Formula, Space group, System, Functional, Computed band gap [eV], measured
cubic ruthenium ditelluride, -, at 2 GPa, DFT (PBEsol), 0.0, "RuTe2 (Pa-3) at ambient pressure: band gap = 0.39 eV (single crystal, optical absorption)"
ordered GaP0.2As0.2Sb0.6, R3m, +1.6% biaxial strain in the (10-10) plane, optB86b-vdW, 0.0, -
ZrMo2N, P4/nmm, on the lattice of ZrNb2N, LAK, 0.0, -
magnesium orthosilicate (Mg2SiO4), Cmc21, -, DD-PBE0+SOC, 8.3, "Mg2SiO4 (forsterite, Pnma): band gap = 7.8 eV"
L21 MnNi2Al, -, -, PBEsol+DMFT, 0.0, -
Ta3Mg, P4/mmm, -, hybrid DFT (HSE06), 0.0, -
NaTlSe2, R3m, on the lattice of NaInSe2, hybrid DFT (HSE06), 0.8, -
V3Cu, Cmmm, on the lattice of V3Pd, hybrid DFT (HSE06), 0.0, -
In3Ga4P6As, R3m, +1.5% biaxial strain in the (0001) plane, DSH, 1.5, -
B2 PdIn, -, -2% biaxial strain in the (111) plane, DFT (r2SCAN), 0.0, "unstrained PdIn (B2, Pm-3m): band gap = 0 eV (a metal, no gap)"
In4Ga2Sb3As3, P3m1, -, HSEsol, 0.0, -
PbGe2Si2, R3m, on the lattice of SnGe2Si2, hybrid DFT (HSE06), 0.0, -
ordered HfTa0.5Nb0.5Ge, Immm, -, HISS, 0.0, -
MoZn2Al, P4/mmm, +3% shear strain between [100] and [001], HISS, 0.0, -
MgCu2SiS2Se2, Fmm2, -, r2SCAN+D3(BJ), 1.7, -
MoRu2Ni, P-6m2, at 3 GPa, DFT (r2SCAN), 0.0, -
ordered Mg0.5Zn0.5O, R3m, at 5 GPa, DD-RSH-CAM, 5.2, Mg0.5Zn0.5O (alloy): band gap = 4.5 eV (film)
MgCd2WO6, R3, -, hybrid DFT (HSE06), 4.0, -
Sr4SnSe5, R-3m, -, OFR2, 1.6, -
BaSr3Zn2, P4mm, -, HISS, 0.0, -
ZnN2F2, C2/m, at 2 GPa, HSE06+D3(BJ), 7.5, -
Al2SiS, I-42d, -, hybrid DFT (HSE06), 1.8, -
Pb2CdSnTe4, R3m, +2% uniaxial strain along [0001], HISS, 0.7, -
LaCN2F, Cmcm, -, hybrid DFT (HSE06), 4.0, -